Formula & Space group & Functional & Remark & Result & measured \\
\hline
LiNbO3-type ZnSnO3 & R3c & HSE06 & - & computed least direct gap 3.20 eV; computed band gap with spin-orbit coupling 3.19 eV; density 6.87 g/cm³; energy above competing phases 42 meV/atom & band gap = 3.4 eV \\
In₂Mg₂S₅ & #164 & HSE06 & - & computed least direct gap 2.16 eV & - \\
InHoTe₂ & #166 & HSE06 & 4f levels left out & computed least direct gap 1.33 eV & - \\
Zr₃SiO₈ & #121 & HSE06 & - & computed least direct gap 5.91 eV; computed band gap with spin-orbit coupling 5.70 eV; density 5.59 g/cm³; energy above competing phases 55 meV/atom & - \\
distrontium cerate (Sr₂CeO₄) & #55 & HSE06 & - & computed least direct gap 4.28 eV & - \\
BaSbSe₂F & #2 & HSE06 & - & computed least direct gap 2.11 eV; computed band gap with spin-orbit coupling 1.79 eV & - \\
cubic aluminum antimonide & - & HSE06+D3 & - & computed least direct gap 2.63 eV; computed band gap with spin-orbit coupling 1.48 eV; density 4.38 g/cm³; energy above competing phases -179 meV/atom & smallest direct gap = 2.3 eV (300 K), band gap = 1.6 eV (sphalerite, 298 K), density = 4.26 g/cm³ (cubic, 298 K) \\
Al2SiTe & Pna21 & HSE06 & - & computed least direct gap 1.62 eV; computed band gap with spin-orbit coupling 1.52 eV & - \\
beta-Ga2O3 & C2/m & HSE06 & - & computed least direct gap 4.26 eV & smallest direct gap = 4.9 eV (β, ARPES) \\
SnHgAg₂Te₄ & #82 & HSE06 & - & computed least direct gap 0.50 eV; computed band gap with spin-orbit coupling 0.24 eV & - \\
GaSr₂SbO₆ & #12 & HSE06 & - & computed least direct gap 3.31 eV & - \\
GaSb3O6 & Cmc21 & HSE06 & - & computed least direct gap 4.12 eV; computed band gap with spin-orbit coupling 3.99 eV & - \\
chalcopyrite SnBeP₂ & - & HSE06 & - & computed least direct gap 1.76 eV & - \\
calcium orthotellurate (Ca₃TeO₆) & #148 & HSE06 & - & computed least direct gap 5.33 eV; density 4.06 g/cm³; energy above competing phases -87 meV/atom & - \\
ZnHgMg₂S₄ & #121 & HSE06 & - & computed least direct gap 2.79 eV; computed band gap with spin-orbit coupling 2.77 eV & - \\
Q-phase sodium niobate & - & HSE06 & - & computed least direct gap 3.83 eV & optical gap = 3.52 eV (orthorhombic, powder, diffuse reflectance Tauc plot) \\
Sn₂CdBeP₄ & #82 & HSE06 & - & computed least direct gap 1.61 eV; computed band gap with spin-orbit coupling 1.58 eV; density 4.47 g/cm³; energy above competing phases 35 meV/atom & - \\
LuSeBr & #59 & HSE06 & - & computed least direct gap 3.10 eV & - \\
Hf₃O₃N₂ & #63 & HSE06 & - & computed least direct gap 4.74 eV; computed band gap with spin-orbit coupling 4.57 eV & - \\
CdInAsTe & R3m & HSE06 & - & computed least direct gap 0.37 eV; computed band gap with spin-orbit coupling 0.13 eV & - \\
Ni₅GeO₁₀B₂ & #26 & r2SCAN+U & - & computed least direct gap 0.84 eV; computed band gap with spin-orbit coupling 0.84 eV & - \\
Pb2HgO2I2 & C2/m & HSE06 & - & computed least direct gap 2.86 eV & - \\
half-Heusler NiScSb & #216 & HSE06 & - & computed least direct gap 1.55 eV; computed band gap with spin-orbit coupling 0.35 eV & band gap = 0.38 eV (Arrhenius fit of resistivity) \\
SnHfO₄ & #13 & HSE06 & - & computed least direct gap 5.31 eV; computed band gap with spin-orbit coupling 5.27 eV; density 8.29 g/cm³; energy above competing phases 28 meV/atom & - \\
GaCaBaF₇ & #13 & HSE06 & - & computed least direct gap 8.53 eV & - \\
LaCuCdAs2 & P3m1 & HSE06 & - & computed least direct gap 1.25 eV; computed band gap with spin-orbit coupling 0.43 eV & - \\
Ba2SnTe3 & C2/c & HSE06 & - & computed least direct gap 2.27 eV & - \\
GaCu₂BSe₄ & #82 & HSE06 & - & computed least direct gap 2.12 eV; density 5.57 g/cm³; energy above competing phases 9 meV/atom & - \\
BaAl₂O₇B₂ & #155 & HSE06 & - & computed least direct gap 6.42 eV; density 3.02 g/cm³; energy above competing phases 2 meV/atom & optical gap = 6.19 eV \\
Mg₂Si₂As₃P & #5 & HSE06 & - & computed least direct gap 1.83 eV; computed band gap with spin-orbit coupling 1.80 eV & - \\
praseodymium orthotantalate (PrTaO₄) & #14 & HSE06 & 4f levels left out & computed least direct gap 5.30 eV & - \\
La₂Sr₂O₅ & #63 & PBEsol & - & computed least direct gap 3.10 eV & - \\